First-principles data

At the GGA-PBE level, a Zr-on-Ti substitution (site 2 of 3) in tetragonal Ba2SrTi3O9 [P4mm, No. 99] (site fraction 1/6) shows a cell length a of 4.056 angstrom, a unit-cell parameter c of 12.18 angstrom, a mean dopant–neighbour distance over the 5 closest atoms of 2.092 angstrom and a ΔV/V (per-atom volumes) of 2.398 %.
According to revPBE, the (11-20) surface of SiC [P63/mmc] (4.3 Å film) (remark: doubtful: it includes the strain energy of another functional's geometry) has a specific surface energy of 2.92 J/m2. Experiment gives SiC (phase not stated) a mean surface energy of 2.8 J/m² (ceramic).
According to vdW-DF2, CoNiB [Ima2] has a net magnetization of 0.16 μB/atom.
According to PET-OMat-S (machine-learned potential), hexagonal Ni3Sn has an atomic volume of 12.9 A^3/atom. Experimentally, it has a volume of 12.89 Å³/atom (diffraction).